At the GGA-PBEsol level, Ba2CuO2F2 (space group I4/mmm, tetragonal) shows an average DOS within approximately ±0.2 eV of the Fermi level of 0.105 states/eV per atom, a GH of 38.48 GPa, a modulus of elasticity (Hill average) of 100.9 GPa, a C11 of 169.2 GPa, a C12 of 69.35 GPa and a C13 of 48.96 GPa.
According to GGA-PBEsol, Li2AgInCl6 (space group R3, rhombohedral) has a minimum optical phonon frequency ω_min at the Γ point (imaginary modes negative) of 40.68 cm⁻¹, a ⟨ε∞⟩ of 3.811 and a long-wavelength index of refraction (isotropic average) of 1.952.
According to vdW-DF3-opt1, InGa3Te2S2 (space group P3m1, trigonal) (at 1.5 GPa) (remark: without LO-TO splitting) has a maximum zone-center phonon frequency (no LO-TO splitting) of 301 cm⁻¹.
According to HSE06 hybrid DFT, Al4N2PAs (space group Pm, monoclinic) has a minimum optical phonon frequency ω_min at the Γ point (imaginary modes negative) of 89.31 cm⁻¹.
At the HSE06 hybrid DFT level, CuTl3P2Te2 (space group P-4m2) (remark: doubtful: the k-points may have missed a band edge, or a crossing of bands) shows a theoretical E_gap of 0.18 eV.
According to DFT-LDA, Y3GeSe2 (space group C2/m, monoclinic) has a theoretical E_gap of 0.00 eV.
At the r2SCAN+D3(BJ) level, ordered PtS1.5Te0.5 (space group P3m1, trigonal) (+3% biaxial strain in the (0001) plane) shows a strain along the (0001) plane normal of -6.614 %.
At the PET-OMAD-S (machine-learned potential) level, InAl3N2As2 (space group P3m1, trigonal) shows a C44 of 38.69 GPa, a Voigt-Reuss-Hill Poisson ratio ν_VRH of 0.341, a Vickers hardness (empirical model) of 5.160 GPa, a vL (polycrystal) of 5.646 km/s, a polycrystalline transverse sound velocity of 2.775 km/s and an elastic Debye temperature θD of 357.5 K.
According to r2SCAN meta-GGA, Ti3MoNi2 (space group P4/mmm) has an average DOS within approximately ±0.4 eV of the Fermi level of 1.023 states/eV per atom and a highest zone-center phonon frequency of the computed cell of 300.9 cm⁻¹.
At the optB88-vdW level, LaZrAs (space group P4/nmm) shows an average DOS within approximately ±0.2 eV of the Fermi level of 0.878 states/eV per atom.
At the r2SCAN+SOC level, orthorhombic LaTaO4 (+1.5% biaxial strain in the (100) plane) shows a volume of 14.0 Å3/atom. When unstrained LaTaO4 (Cmc21) is measured, the volume is 13.61 Å³/atom (diffraction).
According to MN15-L, NbW2Mo9 (space group Immm) has an average DOS within approximately ±0.4 eV of the Fermi level of 0.579 states/eV per atom.